Simulation summary

formula & space group & theory & Ce³⁺ 4f→5d_1 excitation energy [eV] & Ce³⁺ 5d → 4f emission band position [eV] \\
\hline
matlockite-type SrBrF & P4/nmm & PBEsol ΔSCF, scaled to measurement & 4.44 & 3.94 \\
CaPF$_{6}$Cl & #2 & PBEsol ΔSCF, scaled to measurement & 4.22 & 4.08 \\
BaSrP2O7 & Cmc21 & PBEsol ΔSCF, scaled to measurement & 3.90 & 3.60 \\
YSrSi$_{4}$N$_{7}$ & #186 & PBEsol ΔSCF, scaled to measurement & 2.49 & 1.87 \\
N-melilite (Y$_{2}$Si$_{3}$O$_{3}$N$_{4}$) & - & PBEsol ΔSCF, scaled to measurement & 2.84 & 2.60 \\
Ca2(PF6)2ClF & P-1 & PBEsol ΔSCF, scaled to measurement & 4.40 & 4.23 \\